First-principles data

At the hybrid DFT (HSE06) level, OsSi4P4 (P1, triclinic) (uniaxial [010] strain of -1.5%) shows a calculated VBM–CBM gap of 2.05 eV.
At the optB88-vdW level, the barium copper phosphide BaCuP (P6_3/mmc, hexagonal) shows a DOS near EF (about ±0.2 eV) of 0.112 states/eV per atom.
According to rSCAN, hexagonal-diamond germanium (uniaxial [1-100] strain of -2%) has an average volume per atom of 22.6 Å³/atom. Experimentally, unstrained Ge (Fd-3m) has a volume of 22.64 Å³/atom (298 K, diffraction).
At the hybrid DFT (HSE06) level, Sc2FeCuCo4C2 (I4/mmm, tetragonal) (P = 4 GPa) shows a DOS near EF (about ±0.2 eV) of 0.375 states/eV per atom.
According to PET-MAD-S 1.6 (machine-learned potential), TiTaNbIr intermetallic (F-43m, cubic) ((001)-plane biaxial strain: -1%) has a strain energy Es of 3.077 meV per atom and an average in-plane stress (tensile positive) of -3.032 GPa.
According to rSCAN, SrNiLiGa (R3m) has a DOS near EF (about ±0.2 eV) of 0.630 states/eV per atom and an average electron speed at the Fermi level of 4.228 10⁵ m/s.
At the DFT-PBEsol level, In2Ga2AlAs2P3 (Cm, monoclinic) shows a bulk elastic modulus of 71 GPa.
According to r2SCAN-L, Zr2Ru (P-3m1) (on the lattice of Ta2Ru) has a DOS near EF (about ±0.2 eV) of 1.099 states/eV per atom.
According to HISS, the scandium gold antimonide ScAu2Sb (I4/mmm, tetragonal) has a DOS near EF (about ±0.2 eV) of 0.308 states/eV per atom and an average electron speed at the Fermi level of 9.518 10⁵ m/s.
At the DFT-PBEsol level, the lead hafnium titanium selenide Pb2HfTiSe6 (P-1, triclinic) (remark: doubtful: the cell and its end members may not have kept one structure) shows a ΔH_mix relative to PbHfSe3 (P-1) and PbTiSe3 (P-1) of 7.225 meV per atom.
At the DFT (LDA) level, the lanthanum gallium aluminum arsenide La2Ga2AlAs5 (I-4m2, tetragonal) (fixed In2Ga2AlAs5 cell) shows a calculated VBM–CBM gap of 0.00 eV.
According to HISS+SOC, In3GaSeS3 (Pm, monoclinic) has a calculated direct gap Eg,dir of 2.963 eV, a hole effective mass (harmonic mean over directions) of 0.684 m_e, a Hill-averaged shear modulus GH of 17.14 GPa, a Hill Young's modulus EH of 40.60 GPa, a Poisson's ratio νH in the Hill approximation of 0.184 and a longitudinal sound speed in the polycrystalline material of 3.022 km s⁻¹.
According to DFT-PBEsol, Mg2BeHgZn2Te6 (C2, monoclinic) (+2.25% [100]/[010] shear strain) (remark: without LO-TO splitting) has a highest phonon wavenumber at q = 0 (without LO–TO splitting) of 440 cm⁻¹.
At the DFT-PBEsol level, W3Cu intermetallic (Immm, orthorhombic) shows a total EPC strength λ of 0.619 and an electron mean free path at 300 K of 4.256 nm.
According to DFT-PBEsol, Ti6Al3C2N (Cm, monoclinic) ((010)-plane biaxial strain: -2.4%) (remark: without LO-TO splitting) has a highest phonon wavenumber at q = 0 (without LO–TO splitting) of 733 cm⁻¹.
According to rev-vdW-DF2, AsTeBr (P63mc) has an electron band mass of 0.23 m_e.
According to GAM, Zn2GeSiN4 (I-4, tetragonal) has an enthalpy of formation of -0.23 eV atom⁻¹.
At the DFT-PBEsol level, the strontium palladium platinum oxide SrPdPt2O6 (Cmmm, orthorhombic) (+4.5% biaxial strain in (100), no Poisson relaxation) shows a lowest Γ-point phonon frequency excluding acoustic modes (imaginary reported as negative) of 100.0 cm⁻¹.
According to hybrid DFT (HSE06), A15 V3Ir ((111)-plane biaxial strain: +1.2%) has a DOS near EF (about ±0.2 eV) of 0.346 states/eV per atom, a strain energy Es of 5.437 meV per atom and an average in-plane stress (tensile positive) of 5.393 GPa.
According to DFT-PBEsol, the yttrium silver selenide YAgSe2 (P-3m1, trigonal) has an enthalpy of formation of -1.20 eV atom⁻¹.
According to DFT (LDA), the potassium lithium fluoride K2LiF3 (C2/c, monoclinic) (remark: doubtful) has a hole effective mass (harmonic mean over directions) of 2.497 m_e.
At the r2SCAN+SOC level, Nb6AlSn (Pm-3) shows a calculated VBM–CBM gap of 0.00 eV.
According to MN12-SX, L12 Pd3Ag ((001)-plane biaxial strain: -0.75%) (remark: doubtful) has an average electron speed at the Fermi level of 6.040 10⁵ m/s.
At the hybrid DFT (HSE06) level, KAgSnCl6 (P312) shows a crystallographic density Dx of 2.848 g/cm³, a mean NN distance of 2.571 Å, a cell length a of 6.894 Å, a c of 6.775 Å and an average nearest-neighbor distance at the 6-coordinate K site of 3.211 Å.
According to HSEsol, the silver mercury gallium telluride AgHg2GaTe4 (I-42m, tetragonal) (+2.4% biaxial strain in (001), no Poisson relaxation) has a calculated direct gap Eg,dir of 0.415 eV, a strain energy Es of 11.02 meV per atom and an average in-plane stress (tensile positive) of 2.201 GPa.
According to PBEsol on HSE06 bands+SOC, Zr2N2O (I4/mmm, tetragonal) has a spherically averaged electron mobility μn (300 K) of 187.7 cm²/Vs, an electron mobility (⊥ c, 300 K) of 280.6 cm²/Vs, an electron mobility parallel to c at 300 K of 1.930 cm²/Vs, a directionally averaged hole mobility at 300 K of 72.74 cm²/Vs, a hole mobility within the (001) plane at 300 K of 108.7 cm²/Vs and a hole mobility μh along [001] at 300 K of 0.819 cm²/Vs.
At the DFT-PBEsol level, the strontium platinum oxide SrPtO3 (P6_3mc, hexagonal) shows an electron band mass of 2.06 m_e.
According to hybrid DFT (HSE06), Bi2Se2Te (Immm, orthorhombic) has a calculated VBM–CBM gap of 0.88 eV. Experimentally, Bi2Se2Te (alloy, R-3m) has a band gap of 0.25 eV (ARPES at 10-80 K).
At the hybrid DFT (HSE06) level, V2TiSiC4 (P3m1, trigonal) (uniaxial [0001] strain of +0.75%) shows an average volume per atom of 11.4 Å³/atom.
According to DFT-PBEsol, the cadmium zirconium nitride CdZrN2 (R-3m, rhombohedral) has a lowest Γ-point phonon frequency excluding acoustic modes (imaginary reported as negative) of 72.65 cm⁻¹.
At the DFT (LDA) level, HfPdCuGa intermetallic (F-43m, cubic) (remark: doubtful: it includes the strain energy of another functional's geometry) shows an enthalpy of formation of -0.53 eV atom⁻¹.
According to hybrid DFT (HSE06), YNiZn4 intermetallic (R3m, rhombohedral) (remark: without LO-TO splitting) has a highest phonon wavenumber at q = 0 (without LO–TO splitting) of 266 cm⁻¹.